Calculated properties

We ran DFT (r2SCAN) on orthorhombic ordered LaAl0.5Ga0.5 (#63) and found that its mean density of states in a window of roughly ±0.4 eV centred on EF is 0.576 states/eV per atom, its polycrystalline shear modulus in the Voigt-Reuss-Hill approximation is 36.83 GPa, its Hill Young's modulus EH is 91.13 GPa, its energy relative to the composition-weighted average of LaAl and LaGa in their Cmcm forms is -32.15 meV per atom, its Voigt-Reuss-Hill Poisson ratio ν_VRH is 0.237 and its polycrystalline longitudinal sound velocity is 4.214 km/s.
When the tetragonal Mg2Au3Bi(110) surface (#123) (thickness t = 7.1 Å) is calculated with PET-OMat-S (machine-learned potential), the surface energy is 0.59 J/m2.
We ran OFR2 on trigonal Y2Pt3PdGa2 (#156) and found that its mean density of states in a window of roughly ±0.4 eV centred on EF is 0.488 states/eV per atom.
We ran SevenNet-l3i5 (machine-learned potential) on a neutral Ge interstitial in GeSi4C2 (Cm) (42-atom cell, from the pure elements) and found that its energy of formation is 0.98 eV.
We ran DFT (r2SCAN) on Sc-site Hf (Hf_Sc) (next to 7 Ga) in orthorhombic Sc4PdGa3 (#25) (1 out of 16) and found that its a-axis lattice constant is 3.521 Å, its unit-cell edge length b is 4.181 Å, its lattice parameter c is 10.45 Å, its average bond length at the dopant site (7 nearest neighbors) is 2.853 Å and its relative change in mean atomic volume is -0.431 %.
When Ag-site Pt (Pt_Ag) in tetragonal Ca2IrAgC (#123) (1 out of 6) is calculated with PET-OMat-S (machine-learned potential), the energy of substitution is -0.47 eV.
When rhombohedral Ti2Nb2C3N (#166) is calculated with DFT-PBEsol, the theoretical band gap is 0.00 eV.
When a neutral Rh vacancy in Ca2RhPt3 (R-3m) (24-atom cell, from the pure elements) is calculated with SevenNet-l3i5 (machine-learned potential), the energy of formation is 0.88 eV.
Measurements on ZrI2 (P21/m) find a volume of 31.61 Å³/atom (diffraction). When α-ZrI2 is calculated with rVV10, the atomic volume is 32.7 Å³/atom.
When a (10-10) slab of Ni6Zn2Ge (roughly 12 angstroms thick, using the ordered phase's crystallographic axes) is calculated with DFT (r2SCAN), the electron work function is 4.84 eV.
We ran DFT (r2SCAN) on the trigonal Mg2Ir3Sb(10-10) surface (#164) (thickness t = 15.3 Å) and found that its electron work function is 4.15 eV.
When CoPt3 (Pmmm) is calculated with DFT (r2SCAN), the a-axis lattice constant is 2.715 Å, the unit-cell edge length b is 3.869 Å and the lattice parameter c is 5.500 Å.
We ran hybrid DFT (HSE06) on the tetragonal IrCoNi2Al4(100) surface (#107) (thickness t = 10.0 Å) and found that its theoretical band gap is 0.00 eV.
We ran DFT (r2SCAN) on tetragonal Y2Ni2O5 (#84) and found that its formation energy is -2.62 eV atom⁻¹.
When Zr3PdNiCuAl3 (P-6) is calculated with DFT-PBEsol, the formation energy is -0.64 eV atom⁻¹.
We ran DFT (LDA) on YBiO2I2 (P4mm) and found that its direction-averaged optical dielectric constant is 6.179, its isotropically averaged refractive index n(λ → ∞) is 2.486, its birefringence (ne − no) is -0.412 and its lowest zone-center optical phonon frequency (negative if imaginary) is 54.67 cm^-1.